triclinic ordered Al₂Ge₄.₅Si₀.₅O₁₃ (No. 1) / r²SCAN+rVV10 / ΔE_f: -2.32 eV per atom
monoclinic Rb₃Sr₂NbO₆ (No. 12) / r²SCAN+rVV10 / calculated minimum direct band gap: 3.80 eV
cubic K₂Sn₂O₃ / r²SCAN+rVV10 / bulk modulus: 30 GPa
orthorhombic BaSc₇Sb₄S₄ (No. 47) / PBEsol / calculated band-gap energy: 0.00 eV
NaCa5Nb6O19 (Cmc21) / r2SCAN / mass per unit volume: 4.63 g/cm3 / E_compound − E_competing phases: 45 meV per atom / E_coh per atom: 6.40 eV per atom / DOS at the Fermi level: 0.16 per eV per atom
cubic ScIr₆Cu (No. 225) / r2SCAN (remark: the magnetic order is undecided) / total magnetic moment per atom: 0.19 μB per atom
monoclinic GeSeS (No. 7) / r²SCAN+D4 / total magnetic moment per atom: 0.00 μB per atom
rhombohedral (SF₆)(F₂) (No. 148) / r2SCAN / ε_elec from r2SCAN: 1.75
monoclinic (N₂)(N₂O₄) (No. 14) / r²SCAN+rVV10 / ΔE_f: -0.17 eV per atom
tetragonal ditantalum pentoxide (Ta₂O₅) (No. 139) / r2SCAN / volume per atom: 14.2 A^3/atom; vs measured: Ta2O5 (Pmmm): volume = 12.73 Å³/atom (diffraction)
tetragonal Zr₃Si₂ (No. 127) / r2SCAN / ΔE_f: -0.93 eV per atom; vs measured: formation enthalpy = -92 kcal/mol (tetragonal)
monoclinic KInSe₂ (No. 15), (0 0 1)-oriented surface, atoms: as cut, against: water / band alignment (HSE06, as a correction to r²SCAN+rVV10) / energy difference E_C − E(H⁺/H₂) at pH 7 (HSE06, vacuum scale): 0.83 eV / band-edge overpotential for oxygen evolution χ(O₂) at pH 7 (HSE06): 0.48 eV / lesser of the available HER and OER overpotentials in neutral water at the HSE06 level: 0.48 eV